DFT results

N8Si3Zr3 (space group #5) was studied in DFT-PBEsol, where its me* equals 0.66 mₑ.
ideal β-cristobalite GeO2 (space group Fd-3m) was studied in PBE+D3(BJ), where its computed VBM–CBM gap equals 2.4 eV. As measured, GeO2 (rutile, P42/mnm) has a band gap of 4.6 eV.
Within DFT (r2SCAN), ordered Hf0.5Zr0.5N (space group #187) (ε_[0001] = +1.2%, uniaxial) (remark: doubtful) is found to have an avg. Fermi velocity vF of 5.770 10⁵ m/s.
C2N3Ti5 (space group #166) was studied in DFT-PBEsol, where its volume per atom equals 10 Å^3/atom.
Within DFT-PBEsol, Ga6InSb7 (space group #44) (ε_[010] = -0.75%, uniaxial) is found to have a volume per atom of 29 Å^3/atom.
ordered MgGe0.5Si0.5N2 (space group #7) (ε_[100] = +2.4%, uniaxial) was studied in DFT-PBEsol, where its volume per atom equals 11 Å^3/atom.
Within SCAN, RbCuTiN2 (space group P-4m2) (+1.5% uniaxial strain along [001], other dimensions held) is found to have a computed VBM–CBM gap of 1.0 eV.
ordered Cd0.2Zn0.8O (space group #160) was studied in DFT-PBE, where its E_form equals -1.3 eV atom⁻¹.
Within DFT (LDA), AgCoF6K2 (space group #225) is found to have a density of states within about 0.2 eV of the Fermi energy of 0.988 states/eV per atom, a spin polarization ratio near the Fermi energy of -69.68 % and a max. atomic spin moment ms of 2.651 Bohr magnetons.
Within DFT-PBE, AlCoZn (space group #216) is found to have a bulk modulus B of 115 GPa.
NbO3Sr (space group #140) (at 2.5 gigapascals) was studied in DFT (r2SCAN), where its density of states within about 0.2 eV of the Fermi energy equals 0.248 states/eV per atom.
Within SCAN, NiPtRu2 (space group #156) (-1.5% (0001) biaxial strain) (remark: doubtful: the average over energy may be far from the value at the Fermi level itself, and can even change the other way) is found to have a density of states within about 0.2 eV of the Fermi energy of 1.179 states/eV per atom.
InGaAl2P4 (space group R3m) (-3% biaxial strain in the (0001) plane, other dimensions held) was studied in GFN1-xTB (tight binding), where its E(ε) − E(0) equals 23.29 meV/atom and its average in-plane stress (tensile positive) equals -5.885 GPa.
Al3As5Ga3Sb (space group #156) was studied in PET-OMat-S (machine-learned potential), where its E_form equals -0.3 eV atom⁻¹.
Within DFT (LDA), Bi2F8InTl (space group #8) is found to have a computed VBM–CBM gap of 3.2 eV.
PbTh (space group #166) was studied in DFT-PBEsol, where its volume per atom equals 29 Å^3/atom. In the lab, PbTh (I41/amd) shows a volume of 29.15 Å³/atom (diffraction).
Within DFT-PBE, ordered MgCdPBr0.5Cl0.5 (space group #5) (ε_[010] = +1.5%, uniaxial) is found to have a computed min. direct gap of 1.998 eV.
CdTe (+1% (111) biaxial strain) was studied in PET-MAD-S 1.6+D3(BJ) (machine-learned potential) (remark: without LO-TO splitting), where its highest Γ-point phonon frequency equals 136 1/cm. When unstrained CdTe (F-43m) is measured, the highest zone-centre phonon is 141 cm⁻¹ (Raman scattering).
ordered Ga0.5Al0.5Sb0.25As0.75 (space group #160) (+4.5% (11-20) biaxial strain, out-of-plane dimension fixed) was studied in GFN1-xTB (tight binding), where its E(ε) − E(0) equals 37.86 meV/atom and its average in-plane stress (tensile positive) equals 5.104 GPa.
Within SevenNet-l3i5 (machine-learned potential), Hf2Zr2TiS10 (space group R-3m) is found to have a modulus of rigidity (Hill average) of 43.84 GPa, an aggregate Young's modulus Y (VRH) of 115.2 GPa, an elastic stiffness constant C11 of 283.2 GPa, an elastic stiffness constant C12 of 102.2 GPa, an elastic stiffness constant C13 of 64.11 GPa and an elastic stiffness constant C33 of 85.13 GPa.
Within PET-OMat-S+D3(BJ) (machine-learned potential), MgO6Zn5 (space group #156) (ε_[1-100] = +1.5%, uniaxial) is found to have an E(ε) − E(0) of 1.022 meV/atom and a uniaxial tensile stress (negative in compression) of 1.784 GPa.
Within DFT-PBEsol, In3N2As (space group Imm2) (-1% biaxial strain in the (001) plane) is found to have a density of states within about 0.2 eV of the Fermi energy of 0.110 states/eV per atom, an E(ε) − E(0) of 1.322 meV/atom and an average in-plane stress (tensile positive) of -1.053 GPa.
Within SCAN, PbLaFe2O6 (space group R32) is found to have a density of states within about 0.2 eV of the Fermi energy of 0.246 states/eV per atom, a spin polarization ratio near the Fermi energy of -19.96 % and a max. atomic spin moment ms of 3.465 Bohr magnetons.
CO4Sn (space group #82) was studied in revPBE, where its E_form equals -1.0 eV atom⁻¹.